DFT results

Task: estimate the PET-OMAD-S (machine-learned potential) result for Sc2AlInN4 in Pmm2 (remark: doubtful: the cell and its end members may not have kept one structure).
Answer: enthalpy of mixing ΔH_mix from the Pmmn end members ScInN₂ and ScAlN₂ 58.61 meV atom⁻¹

Task: estimate the r²SCAN result for Cd4Mg3ZnTe8 in I-4m2 (remark: doubtful: it includes the strain energy of another functional's geometry).
Answer: formation energy from the elements -0.74 eV atom⁻¹

Task: estimate the PBE0 result for a neutral vacancy on the Si sublattice (V_{Si}) in LiNbO3-type magnesium metasilicate (cell size N_atoms = 40) (remark: doubtful: the step to a band edge, which was taken from another method's bands, may not hold here).
Answer: calculated occupied-unoccupied gap 0.000 eV

Task: estimate the GGA-PBEsol result for AuLi₂P(0001) in P6₃/mmc, No. 194 (7.8-Å-thick slab).
Answer: workfunction 1.91 eV

Task: estimate the HSE06@PBE result for AlTaO₄ (aluminum orthotantalate) in Cmmm, No. 65.
Answer: calculated band gap 3.76 eV

Task: estimate the GGA-PBE result for a neutral vacancy on the O sublattice (V_{O}) (site 1 of 2) in BaZrO₃ (barium zirconium oxide) in I4/mcm, No. 140 (cell size N_atoms = 30).
Answer: mean radial shift ⟨Δr⟩ of the defect's first neighbours (negative if inward) 0.039 Å and greatest distance moved by any host atom 0.041 Å

Task: estimate the DFT-LDA result for HgAuAgSiTe₄ in I-4, No. 82.
Answer: density 7.376 g cm⁻³, mean nearest-neighbour distance 2.607 Å, length of lattice vector a 6.218 Å, c 12.16 Å, average distance d_avg from Ag to the 4 nearest atoms 2.679 Å and average distance d_avg from Au to the 4 nearest atoms 2.668 Å

Q: What does GGA-PBEsol give for a neutral vacancy on the In sublattice (V_{In}) (site 1 of 3) in Al₃In₃PAs₅ in P3m1, No. 156 (cell size N_atoms = 36) (remark: doubtful: the moment doesn't fit the electron count, so bands are partly filled on this k-mesh)?
A: The total magnetization of the cell is 2.176 μ_B and the maximum site-projected spin moment is 0.276 μ_B.

Task: estimate the r²SCAN result for an atomically thin sheet of β-divanadium pentoxide in P2₁/m, No. 11 (2-layer).
Answer: effective mass of electrons 0.75 m_0

Q: What does SevenNet-0 (machine-learned potential) give for SnSi₂Ge₃(010) in Imm2, No. 44 (H-terminated 12.0 Å slab)?
A: The surface energy referenced to the bulk and molecular H₂ is 0.063 J/m2.

Q: What does PET-OMat-S (machine-learned potential) give for neutral antisite Ge on the Al sublattice (Ge_{Al}) in AlNaGe in P4/nmm, No. 129 (24-atom host supercell, chemical potentials taken from the elemental phases)?
A: The formation energy E_f is 0.54 eV.

Q: What does GGA-PBE give for Hf₂N₂S in P6₃/mmc, No. 194?
A: The lowest zone-center optical phonon frequency (negative if imaginary) is 49.24 1/cm, the orientationally averaged electronic relative permittivity εr,∞ is 8.637 and the n_avg (long-wavelength limit, mean over directions) is 2.939.

Q: What does MACE-MPA-0 (machine-learned potential) give for BAl₂As₂Sb(100) in Imm2, No. 44 (7.8-Å-thick slab)?
A: The surface energy σ is 0.54 J/m2.

Task: estimate the GGA-PBEsol result for RuGe(110) in Pm-3m, No. 221 (8.5-Å-thick slab).
Answer: mean nearest-neighbour distance 2.542 Å, slab thickness d between the centres of the outermost atoms 6.554 Å and min. internuclear distance 2.496 Å

Task: estimate the HSEsol result for zinc-blende indium monophosphide(110) in F-43m, No. 216 (12.5-Å-thick slab).
Answer: calculated band gap 1.79 eV
When bulk InP (F-43m) is measured, the band gap is 1.35 eV (300 K).

Q: What does GGA-PBE give for NbYN₂S(11-20) in P-6m2, No. 187 (3.6-Å-thick slab) (remark: doubtful: it includes the strain energy of another functional's geometry)?
A: The surface energy σ is 0.70 J/m2.

Task: estimate the GGA-PBEsol result for Rh₂YGe₂(100) in I4/mmm, No. 139 (8.2-Å-thick slab).
Answer: surface energy σ 1.82 J/m2

Task: estimate the r²SCAN result for a neutral vacancy on the W sublattice (V_{W}) (next to 2 Ge and 4 Si) in ordered WSi₀.₅Ge₀.₅ in Pmm2, No. 25 (32-atom host supercell, chemical potentials taken from the elemental phases) (remark: doubtful: it includes the strain energy of another functional's geometry).
Answer: formation energy E_f 2.15 eV

Task: estimate the r²SCAN result for Ti₄Hf₂C₃N₃ in Cm, No. 8.
Answer: length of lattice vector a 10.29 Å, unit cell dimension b 3.109 Å and c 8.798 Å

Q: What does r2SCAN+rVV10 give for TiCs₂Cl₃Br₃(11-20) in R3m, No. 160 (3.7-Å-thick slab)?
A: The ionization potential is 6.75 eV.

Q: What does PBE+D3(BJ) give for CuAu-ordered GaAs₀.₅P₀.₅ in P-4m2, No. 115?
A: The bulk modulus K is 77 GPa.

Task: estimate the r2SCAN+rVV10 result for WC-type niobium(III) nitride(11-20) in P-6m2, No. 187 (8.8-Å-thick slab).
Answer: workfunction 4.25 eV
Experimentally, NbN (phase not stated) has a work function of 3.92 eV.

Q: What does DFT-LDA give for Ag₂Ru in Fm-3m, No. 225?
A: The calculated band gap is 0.00 eV.

Q: What does SevenNet-0 (machine-learned potential) give for O'3-sodium nickel dioxide(100) in C2/m, No. 12 (7.5-Å-thick slab)?
A: The surface energy σ is 1.02 J/m2.

Task: estimate the r²SCAN result for a (001) film of BaAgO2 (about 9 Å thick (on the ordered crystal's own axes)).
Answer: ionization potential 4.31 eV

Q: What does PET-MAD-S 1.6 (machine-learned potential) give for CdCaF₄ in Pmmn, No. 59?
A: The lowest zone-center optical phonon frequency (negative if imaginary) is 94.77 1/cm.

Q: What does DFT-LDA give for an atomically thin sheet of LaTe₃ (lanthanum tritelluride) in Cmcm, No. 63 (layer count 1) (remark: doubtful)?
A: The energy of cleavage is 0.27 J/m2.

Task: estimate the PBE+D3(BJ) result for an atomically thin sheet of GaIn₅Se₆ (remark: doubtful).
Answer: ionization potential 5.66 eV

Task: estimate the GGA-PBE result for the (100) surface plane of LaAgOS (lanthanum silver oxysulfide) in P4/nmm, No. 129 (16.4-Å-thick slab).
Answer: ionization potential 4.01 eV

Task: estimate the GGA-PBEsol result for L12 Pt₃Cd.
Answer: length of lattice vector a 3.981 Å, density 18.36 g cm⁻³, mean nearest-neighbour distance 2.815 Å and min. internuclear distance 2.815 Å
When Pt3Cd (Pm-3m) is measured, a = 3.977 Å (α', ordered Cu3Au type).

Q: What does PBE0@PBE give for diamond cubic elemental silicon(111) in Fd-3m, No. 227 (H-terminated 6.3 Å slab)?
A: The ionization potential is 5.62 eV.

Task: estimate the PBE+D3(BJ) result for SiSe2 in Ibam.
Answer: length of lattice vector a 5.859 Å, unit cell dimension b 9.485 Å, c 5.838 Å, density 3.809 g cm⁻³, mean nearest-neighbour distance 2.295 Å and average distance d_avg from Se to the 2 nearest atoms 2.295 Å
Measurements on it find a = 6.003 Å (quoted from Pearson's Handbook, on the paper's own axes) and a density of 3.65 g/cm³.